* VRuCoSi3 in R3m, -2% biaxial strain in the (0001) plane: SevenNet-0 (machine-learned potential) cell volume per atom 14.3 Å3/atom
* Rb2ZrCl4Br2 in I4/mmm, on the lattice of Rb2TiCl4Br2: RS-DDH computed min. direct gap 5.480 eV; vs experimental value: unstrained Rb2ZrCl4Br2 (alloy, Fm-3m): optical gap 3.78 eV (optical band gap)
* beta-ZnMoO4: DFT-LDA cell volume per atom 10.5 Å3/atom; vs experimental value: ZnMoO4 (P-1): volume 14.27 Å³/atom (diffraction)
* GeO2 in I-4m2: HSE06 hybrid DFT crystal density 3.289 g/cm3, average nearest-neighbor distance ⟨dNN⟩ 1.738 Å, a 9.081 Å, cell parameter along the c axis 5.124 Å, average distance from the Ge site to its 4 nearest neighbors 1.740 Å; vs experimental value: GeO2 (phase not stated): density 4.28 g/cm³
* PbGe2SeTe2 in P3m1: DFT-LDA elastic stiffness coefficient c33 53.84 GPa, elastic stiffness coefficient c44 35.42 GPa, νH 0.226
* ScLiZnAl in F-43m: DFT-LDA density of states N(E) averaged over approximately EF ± 0.2 eV 0.372 states/eV per atom, mean Fermi velocity ⟨vF⟩ 5.738 10⁵ m/s
* ordered LaP0.8As0.2 in Immm: SevenNet-l3i5 (machine-learned potential) bulk modulus K 72 GPa
* TaPt5 in C2/m, +1.5% biaxial strain in the (001) plane: HSE06 hybrid DFT cell volume per atom 15.6 Å3/atom